DFT results

Q: What does r2SCAN+rVV10 give for K4MgBr6 in R-3c, No. 167?
A: The heat of formation is -1.92 eV atom⁻¹.

Q: What does the study of a defect (r2SCAN+rVV10, along one configuration coordinate) give for K on Zn's site in Zn(N3)2 in P21/c?
A: The defect luminescence FWHM at 300 K is 0.65 eV and the Huang-Rhys factor of the defect is 32.4.

Q: What does r2SCAN+rVV10 give for Ca2ZnSi2O7 in P-421m, No. 113?
A: The net spin moment is 0.00 μB per atom.

Q: What does DFT (r2SCAN) give for a neutral nitrogen vacancy (V(N)) in UZr2N3 in Pnma, No. 62 (N-rich)?
A: The defect formation energy is 3.93 eV.

Q: What does r2SCANh give for Sr16Ge7RuO32 in P1, No. 1?
A: The net spin moment is 0.00 μB per atom.

Task: estimate the hybrid DFT (HSE06) result for defect chalcopyrite CdIn2Se4 in I-4.
Answer: computed minimum direct energy gap 1.85 eV and computed SOC-corrected band gap 1.71 eV
When it is measured, the smallest direct gap is 1.49 eV (β, absorption edge) and the band gap is 1.3 eV (β, indirect, absorption edge).

Task: estimate the r2SCAN, against HSE06's band edges result for interstitial Cu in CaSnTeO6 in P312.
Answer: donor ionisation energy (EC − ED) 0.90 eV and energy separation between the deepest defect level and the nearest band edge 2.29 eV

Q: What does r2SCAN+rVV10 give for Sc3Rh5B2 in P4/mbm, No. 127?
A: The ρ is 8.15 g/cc, the energy above the convex hull of competing phases is -57 meV/atom, the cohesion energy is 6.38 eV atom⁻¹ and the electronic DOS g(EF) is 0.35 per eV per atom.

Task: estimate the DFT (r2SCAN) result for the Ag5GeO4 (100) surface in P21/c, No. 14.
Answer: specific surface energy 0.65 J/m2

Task: estimate the the study of doping limits (r2SCAN, against HSE06's band edges) result for CuMg2InS4 in Pmn21.
Answer: lowest Fermi level attainable by p-type doping, referenced to the VBM 0.77 eV and E_CBM − E_pin for n-type doping 0.44 eV

Q: What does DFT (r2SCAN) give for Ba2Si5N8 in Pmn21, No. 31?
A: The atomic volume is 12.6 A^3/atom.

Q: What does DFT (r2SCAN) give for the HfZr2O (021) surface in C2/c, No. 15 (slab: large)?
A: The adsorption energy E_ads of F at the r2SCAN level is -3.343 eV.

Task: estimate the hybrid DFT (HSE06) result for Zr3GeN2 in P63/mmc, No. 194.
Answer: computed band-gap energy 0.00 eV

Task: estimate the DFT (r2SCAN) result for Zr2BeAs in P21/m, No. 11.
Answer: bulk modulus K 139 GPa

Q: What does DFT (r2SCAN) give for the Ag2HgGeTe4 (001) surface in I-4, No. 82?
A: The specific surface energy is 0.26 J/m2.

Task: estimate the hybrid DFT (HSE06) result for ZnIn2SiAs4 in I-42m, No. 121.
Answer: computed minimum direct energy gap 1.17 eV and computed SOC-corrected band gap 1.06 eV

Task: estimate the DFT (r2SCAN) result for a neutral oxygen vacancy (V(O)) in ordered Cd0.2Zn0.8O in Cc, No. 9.
Answer: vacancy-induced change in total magnetic moment 0.00 Bohr magnetons

Q: What does HSE06 with spin-orbit coupling where it matters, over all directions give for AgAsO3 in R-3, No. 148?
A: The average electron effective mass is 0.30 m_0.

Q: What does RPBE give for the Pt6Si5 (115) surface in P21/m, No. 11?
A: The electron work function is 4.84 eV.

Q: What does DFT (r2SCAN) give for Sc4ZrN5 in C2/m, No. 12?
A: The heat of formation is -2.17 eV atom⁻¹.

Task: estimate the r2SCAN+U+rVV10 result for crednerite (CuMnO2).
Answer: atomic volume 11.4 A^3/atom
Experiment gives it a volume of 11.38 Å³/atom (diffraction).

Q: What does DFT (r2SCAN) give for CsDyZnTe3 in Cmcm, No. 63 (remark: 4f moments left out)?
A: The net spin moment is 0.00 μB per atom.

Task: estimate the hybrid DFT (HSE06) result for RbInTe2 in I4/mcm, No. 140.
Answer: computed minimum direct energy gap 2.19 eV and computed SOC-corrected band gap 1.63 eV

Task: estimate the r2SCAN+rVV10 result for TiS3 in P21/m.
Answer: E_exfol 22.2 meV/Å^2 and exfoliation energy without dispersion correction 5.2 meV/Å^2